According to r2SCAN+rVV10, Te4O9 (R-3) has a bulk over shear modulus of 1.77, a longitudinal sound speed of 3.94 km/s, a transverse sound speed of 2.23 km/s, a mean sound speed of 2.48 km/s, a Debye temperature of 307 K and a minimum lattice thermal conductivity of 0.81 W/(m K).
At the r²SCAN level, CoZrSi2 (Immm, #71) shows a plasma frequency of 2.85 eV, a rms Fermi velocity of 3.92 ×10⁵ m/s, a resistivity times mean free path of 25.6 ×10⁻¹⁶ Ω m², a lowest plasma frequency of 2.60 eV, a highest plasma frequency of 3.22 eV and a resistivity times mean free path along best axis of 20.3 ×10⁻¹⁶ Ω m².
At the r²SCAN level, AuPt2Sc3 (P4/mmm, #123) shows a mean Bader basin volume (Sc) of 10.4 Å³, a mean Bader basin volume (Pt) of 25.9 Å³ and a mean Bader basin volume (Au) of 26.7 Å³.
According to r²SCAN, D019 Ir3Mo has a unscreened plasma energy of free electrons of 5.55 eV, a least unscreened plasma energy over polarisations of 5.50 eV, a sunlight absorbed by an opaque piece of 36 %, a daylight through a 10 nm film of 10 %, a width of hyperbolic range of 0.00 eV and a mean interband ε2 from 800 to 2500 nm of 49.
At the r²SCAN level, Mo2NdTlO8 (P4/nnc, #126) (remark: 4f levels left out) shows a theoretical least direct gap slope with log volume of 6.40 eV and a hydrostatic bulk modulus of 51.6 GPa.
At the r²SCAN level, RuCaO4 (Pbcn, #60) shows a mean Bader charge (Ca) of 1.65 e, a mean Bader charge (Ru) of 2.22 e and a mean Bader charge (O) of -0.97 e.
At the r²SCAN level, In5CoCa (P4/mmm, #123) shows an elastic constant (C11) of 106 GPa, an elastic constant (C12) of 26.8 GPa, an elastic constant (C13) of 37.5 GPa, an elastic constant (C33) of 97.3 GPa, an elastic constant (C44) of 33.1 GPa and an elastic constant (C66) of 37.5 GPa.
At the r²SCAN level, Ba5Si8O21 (C2/c) shows a density of 3.88 g/cm³. Experiment gives Ba5Si8O21 (C2/c) a density of 3.93 g/cm³ (Eu-doped).
At the r²SCAN level, AlGaMn6 (P4/mmm, #123) shows a plasma frequency of 3.16 eV, a rms Fermi velocity of 2.89 ×10⁵ m/s, a resistivity times mean free path of 14.9 ×10⁻¹⁶ Ω m², a lowest plasma frequency of 1.61 eV, a highest plasma frequency of 3.71 eV and a resistivity times mean free path along best axis of 11.2 ×10⁻¹⁶ Ω m².
At the r²SCAN level, Sn2Mg2CaBa (P-3m1, #164) shows a reflectance (450 nm) of 49 %, a reflectance (550 nm) of 50 %, a reflectance (633 nm) of 50 % and a reflectance (650 nm) of 50 %.
According to HSE06, Pd2KSe3 (R-3m, #166) has a theoretical band gap of 1.20 eV.
According to r²SCAN, ZnTi6N4 (Cmcm) has a field gradient Vzz (Zn) of 2.62 ×10²¹ V/m², a field gradient's asymmetry (Zn) of 0.00, a quadrupole coupling size (Zn) of 7.74 MHz and a highest NQR line (Zn) of 2.32 MHz.
According to r²SCAN, Y2NiZn3 (Pmm2) has a colour CIELAB (L*) of 82, a colour CIELAB (a*) of 4, a colour CIELAB (b*) of 5 and a colour CIELAB (C*) of 6.
According to r2SCAN+rVV10 shifted to the HSE06 gap, Tl3CeBr2Cl6 (P2/m) has a refractive index at 589 nm (at 31° from a) of 2.02, a refractive index at 589 nm (along b) of 2.32 and a refractive index at 589 nm (at 31° from c) of 2.46.
According to r2SCAN+U+rVV10, CoCs2I4 (Pnma, #62) has an energy above hull of 0.0 meV/atom, a density of 4.39 g/cm³ and a formation energy with spin-orbit coupling of -1.172 eV/atom.
At the r²SCAN level, PdCuSe2 (Pmna, #53) shows a mean Bader basin volume (Cu) of 15.3 Å³, a mean Bader basin volume (Pd) of 21.7 Å³ and a mean Bader basin volume (Se) of 24.3 Å³.
According to r²SCAN, Ta2RhB2 (P4/mbm) has an electrons per atom (filled shells, Ta 5d) of 3.8, a band centre from the Fermi level (filled shells, Ta 5d) of -3.67 eV, an electrons per atom (filled shells, Rh 4d) of 8.0, a band centre from the Fermi level (filled shells, Rh 4d) of -4.00 eV, an electrons per atom (filled shells, B 2p) of 2.6 and a band centre from the Fermi level (filled shells, B 2p) of -4.56 eV.
At the r2SCAN+rVV10 level, GePS (Pnna, #52) shows a hole density of states mass of 1.1 m_e, an effective density of valence states at 300 K of 2.9e+19 per cm³ and a distance to the next valence band of 0.07 eV.
According to r²SCAN, Sc3AlGe2 (Immm) has a permittivity at 633 nm (ε1) of 3.2 and a permittivity at 633 nm (ε2) of 16.
At the r2SCAN+rVV10 level, 2×2×2 charge-density-wave titanium diselenide shows a plasma frequency of 0.47 eV, a rms Fermi velocity of 1.77 ×10⁵ m/s, a resistivity times mean free path of 441 ×10⁻¹⁶ Ω m², a lowest plasma frequency of 0.33 eV, a highest plasma frequency of 0.53 eV and a resistivity times mean free path along best axis of 362 ×10⁻¹⁶ Ω m². Experiment gives TiSe2 (P-3m1) a plasma energy of 0.992 eV (single crystal, in the basal plane, 300 K, Drude-Lorentz fit to infrared reflectance).
At the r2SCAN+rVV10 level, diiodine hexaoxide (IO3) (P-1, #2) shows an electron mass within layers of 0.50 m_e, an electron density of states mass of 1.7 m_e, an effective density of conduction states at 300 K of 5.4e+19 per cm³, a distance to the next conduction band of 0.14 eV, a hole mass of 4.7 m_e and a hole mass within layers of 4.2 m_e.
According to r²SCAN, MnLaGe3 (Cmmm, #65) has a states at the Fermi level per eV per atom of its element (La 5d) of 0.49, a states at the Fermi level per eV per atom of its element (La 4f) of 0.11, a states at the Fermi level per eV per atom of its element (Mn 3d) of 0.58, a states at the Fermi level per eV per atom of its element (Ge 4s) of 0.045 and a states at the Fermi level per eV per atom of its element (Ge 4p) of 0.20.
At the r2SCAN+rVV10 level, ZrGe2F8 (C2/m, #12) shows a hole mass (along b) of 2.1 m_e, a hole mass (at 4° from the normal to the ab plane) of 2.4 m_e and a hole mass (at 4° from a) of 3.0 m_e.
According to r²SCAN, La5Ge2Si (I4/mcm) has a bulk modulus of 52 GPa.
At the r2SCAN+rVV10 level, CuSrPS4 (I-4, #82) shows a gap slope with pressure of -71.3 meV/GPa, a theoretical gap slope with log volume of 2.34 eV, a theoretical least direct gap slope with log volume of 2.32 eV and a hydrostatic bulk modulus of 32.9 GPa.
According to r2SCAN+U shifted to the HSE06 gap, CuCoS2O8 (P21/c, #14) has a refractive index at long wavelengths of 1.75, an electronic permittivity of 3.06, a refractive index at 589 nm of 1.79, a birefringence at long wavelengths of 0.093, a birefringence at 589 nm of 0.128 and a Abbe number of 20.
According to r²SCAN, Au2Ir3La6 (C2/m, #12) has a width of hyperbolic range of 0.00 eV and a mean interband ε2 from 800 to 2500 nm of 36.
At the r²SCAN level, NiCo2 (I4/mmm, #139) shows an elastic constant (C11) of 400 GPa, an elastic constant (C12) of 89.4 GPa, an elastic constant (C13) of 164 GPa, an elastic constant (C33) of 288 GPa, an elastic constant (C44) of 152 GPa and an elastic constant (C66) of 57.8 GPa.
According to r²SCAN, Ni15Ge4Si (P4/mmm, #123) has a mean Bader charge (Ni) of -0.09 e, a mean Bader charge (Ge) of 0.23 e and a mean Bader charge (Si) of 0.46 e.
According to r2SCAN+U, PuCa2O5 (C2/c, #15) has a field gradient Vzz (Ca) of 2.37 ×10²¹ V/m², a field gradient's asymmetry (Ca) of 0.41, a quadrupole coupling size (Ca) of 2.34 MHz and a highest NQR line (Ca) of 0.493 MHz.
According to r²SCAN, Nd2BiO2 (I4/mmm) (remark: metallic, and in good metals electrons carry most of the heat) has a bulk over shear modulus of 2.08, a longitudinal sound speed of 3.81 km/s, a transverse sound speed of 2.06 km/s, a mean sound speed of 2.30 km/s, a Debye temperature of 243 K and a minimum lattice thermal conductivity of 0.55 W/(m K).
According to r²SCAN, SrCuGa3 (Cmcm) has an interband ε2 (3 eV) of 12 and an interband ε2 (5 eV) of 5.5.